| Compound | Symmetry | System | Method | Remark | Result | experiment |
|---|---|---|---|---|---|---|
| SnPbO2 (tin lead oxide) | Pmn2_1 | periodic 2/2 multilayer | r²SCAN+rVV10 | - | mass per unit volume 7.912 g cm⁻³; mean distance to the closest neighbouring atom 2.166 angstrom; unit cell dimension a 3.424 angstrom; length of lattice vector b 11.93 angstrom; c 3.677 angstrom; average distance between Sn and its 3 nearest neighbours 2.160 angstrom | - |
| Ti4GeBCP | P-6m2 | periodic 2/2 multilayer | r2SCAN meta-GGA | - | mass per unit volume 4.908 g cm⁻³; mean distance to the closest neighbouring atom 2.297 angstrom; unit cell dimension a 3.188 angstrom; c 24.45 angstrom; average distance between C and its 6 nearest neighbours 2.172 angstrom; average distance between B and its 6 nearest neighbours 2.221 angstrom | - |
| CdZn2BiSb | P3m1 | 1 + 1 superlattice | r2SCAN meta-GGA | - | mass per unit volume 7.610 g cm⁻³; mean distance to the closest neighbouring atom 2.806 angstrom; unit cell dimension a 4.356 angstrom; c 7.620 angstrom; average distance between Bi and its 7 nearest neighbours 2.968 angstrom; average distance between Sb and its 7 nearest neighbours 2.876 angstrom | - |
| ZrCr2Se | Cmcm | - | r2SCAN meta-GGA | not the ground state; doubtful | mass per unit volume 7.235 g cm⁻³; mean distance to the closest neighbouring atom 2.325 angstrom; unit cell dimension a 3.894 angstrom; length of lattice vector b 9.299 angstrom; c 6.952 angstrom; average distance between Cr and its 10 nearest neighbours 2.759 angstrom | - |
| Sc2AgCu intermetallic | Cmcm | - | r2SCAN meta-GGA | - | mass per unit volume 5.846 g cm⁻³; mean distance to the closest neighbouring atom 2.844 angstrom; unit cell dimension a 6.712 angstrom; length of lattice vector b 9.454 angstrom; c 4.679 angstrom; average distance between Cu and its 14 nearest neighbours 3.070 angstrom | - |
| KRbInCuCl6 | F-43m | periodic 1/1 multilayer | r2SCAN meta-GGA | - | mass per unit volume 3.361 g cm⁻³; mean distance to the closest neighbouring atom 2.708 angstrom; unit cell dimension a 10.06 angstrom; average distance between Rb and its 12 nearest neighbours 3.558 angstrom; average distance between K and its 12 nearest neighbours 3.558 angstrom | - |
| Ag2CuNi intermetallic | Cmmm | periodic 1/1 multilayer | DFT (PBEsol) | - | mass per unit volume 10.23 g cm⁻³; mean distance to the closest neighbouring atom 2.546 angstrom; unit cell dimension a 5.654 angstrom; length of lattice vector b 14.04 angstrom; c 2.765 angstrom; average distance between Cu and its 11 nearest neighbours 2.571 angstrom | - |
| MnNbCo4 | F-43m | 1 + 1 superlattice | r2SCAN meta-GGA | - | mass per unit volume 8.582 g cm⁻³; mean distance to the closest neighbouring atom 2.487 angstrom; unit cell dimension a 6.671 angstrom; average distance between Nb and its 16 nearest neighbours 2.797 angstrom; average distance between Mn and its 16 nearest neighbours 2.796 angstrom | - |
| Pb2Hg2S3Se | R3m | - | HSE06 hybrid DFT | - | mass per unit volume 8.064 g cm⁻³; mean distance to the closest neighbouring atom 2.720 angstrom; unit cell dimension a 4.159 angstrom; c 40.86 angstrom; average distance between Hg and its 6 nearest neighbours 2.885 angstrom | - |
| Zn2SiGeP2Sb2 | P1 | 2 + 2 superlattice | HSE06 hybrid DFT | - | mass per unit volume 4.758 g cm⁻³; mean distance to the closest neighbouring atom 2.393 angstrom; unit cell dimension a 5.777 angstrom; length of lattice vector b 5.777 angstrom; c 11.23 angstrom; average distance between Si and its 4 nearest neighbours 2.426 angstrom | - |
| NbPd intermetallic | P4/nmm | - | r2SCAN meta-GGA | - | mass per unit volume 10.00 g cm⁻³; mean distance to the closest neighbouring atom 2.704 angstrom; unit cell dimension a 3.311 angstrom; c 6.038 angstrom; average distance between Nb and its 14 nearest neighbours 2.985 angstrom | - |
| BaPdAgBiSb | P4/nmm | periodic 1/1 multilayer | r2SCAN meta-GGA | - | mass per unit volume 8.479 g cm⁻³; mean distance to the closest neighbouring atom 2.935 angstrom; unit cell dimension a 4.859 angstrom; c 11.32 angstrom; average distance between Sb and its 4 nearest neighbours 2.828 angstrom; average distance between Bi and its 4 nearest neighbours 2.828 angstrom | - |
| ordered Ta0.5Nb0.5S2 | P-3m1 | periodic 2/2 multilayer | r²SCAN+D3(BJ) | - | mass per unit volume 5.798 g cm⁻³; mean distance to the closest neighbouring atom 2.468 angstrom; unit cell dimension a 3.325 angstrom; c 24.05 angstrom; average distance between Ta and its 6 nearest neighbours 2.468 angstrom; average distance between Nb and its 6 nearest neighbours 2.470 angstrom | - |
| AgIn3SbAsSe2 | Pm | periodic 2/2 multilayer | r2SCAN meta-GGA | - | mass per unit volume 5.592 g cm⁻³; mean distance to the closest neighbouring atom 2.664 angstrom; unit cell dimension a 8.809 angstrom; length of lattice vector b 4.393 angstrom; c 12.38 angstrom; interaxial angle β in the conventional cell 90.05 degrees | - |
| Ti2HfTaC2N2 | Cm | 1 + 1 superlattice | r2SCAN meta-GGA | - | mass per unit volume 9.877 g cm⁻³; mean distance to the closest neighbouring atom 2.164 angstrom; unit cell dimension a 10.29 angstrom; length of lattice vector b 3.116 angstrom; c 5.405 angstrom; interaxial angle β in the conventional cell 100.1 degrees | - |
| Cs2BaSrSb2 (cesium barium strontium antimonide) | Pccm | periodic 1/1 multilayer | HSE06 hybrid DFT | - | mass per unit volume 3.989 g cm⁻³; mean distance to the closest neighbouring atom 3.532 angstrom; unit cell dimension a 8.323 angstrom; length of lattice vector b 8.887 angstrom; c 8.265 angstrom; average distance between Sr and its 4 nearest neighbours 3.350 angstrom | - |
| Ir2TeSeF2 | P3m1 | periodic 2/2 multilayer | HSE06+D3 | - | mass per unit volume 9.656 g cm⁻³; mean distance to the closest neighbouring atom 2.370 angstrom; unit cell dimension a 3.542 angstrom; c 19.91 angstrom; average distance between Se and its 3 nearest neighbours 2.379 angstrom; average distance between Te and its 3 nearest neighbours 2.489 angstrom | - |
| AuAlZn intermetallic | P4/nmm | periodic 1/1 multilayer | r2SCAN meta-GGA | - | mass per unit volume 8.835 g cm⁻³; mean distance to the closest neighbouring atom 2.592 angstrom; unit cell dimension a 4.310 angstrom; c 5.855 angstrom; average distance between Al and its 4 nearest neighbours 2.563 angstrom; average distance between Zn and its 4 nearest neighbours 2.648 angstrom | - |
| TiGeO4 | I41/amd | - | HSE06 hybrid DFT | - | mass per unit volume 4.919 g cm⁻³; mean distance to the closest neighbouring atom 1.769 angstrom; unit cell dimension a 6.311 angstrom; c 6.256 angstrom; average distance between Ti and its 8 nearest neighbours 2.115 angstrom | - |
| LaYIr2As2 | Pmm2 | 2 + 2 superlattice | r2SCAN meta-GGA | - | mass per unit volume 9.958 g cm⁻³; mean distance to the closest neighbouring atom 2.664 angstrom; unit cell dimension a 4.114 angstrom; length of lattice vector b 4.126 angstrom; c 14.97 angstrom; average distance between La and its 12 nearest neighbours 3.211 angstrom | - |
| TiNb | P-3m1 | 4 + 4 superlattice | r2SCAN meta-GGA | - | mass per unit volume 6.536 g cm⁻³; mean distance to the closest neighbouring atom 2.872 angstrom; unit cell dimension a 2.899 angstrom; c 19.65 angstrom; average distance between Ti and its 12 nearest neighbours 2.899 angstrom; average distance between Nb and its 12 nearest neighbours 2.974 angstrom | - |
| calcium selenate (CaSeO4) | I4_1/a | - | r2SCAN meta-GGA | - | mass per unit volume 4.068 g cm⁻³; mean distance to the closest neighbouring atom 1.788 angstrom; unit cell dimension a 5.069 angstrom; c 11.63 angstrom; average distance between Se and its 4 nearest neighbours 1.656 angstrom | density 3.93 g/cm³ (tetragonal), a = 5.054, c = 11.678 Å (single crystal, single-crystal X-ray diffraction) |
| CoNiCuSn intermetallic | Pm | periodic 2/2 multilayer | DFT (PBEsol) | - | mass per unit volume 9.778 g cm⁻³; mean distance to the closest neighbouring atom 2.522 angstrom; unit cell dimension a 5.248 angstrom; length of lattice vector b 4.214 angstrom; c 9.212 angstrom; interaxial angle β in the conventional cell 90.14 degrees | - |
| La2CuAuIn2Ga4 | Pmm2 | 1 + 1 superlattice | r2SCAN meta-GGA | - | mass per unit volume 8.121 g cm⁻³; mean distance to the closest neighbouring atom 2.672 angstrom; unit cell dimension a 4.366 angstrom; length of lattice vector b 4.438 angstrom; c 11.05 angstrom; average distance between Cu and its 5 nearest neighbours 2.518 angstrom | - |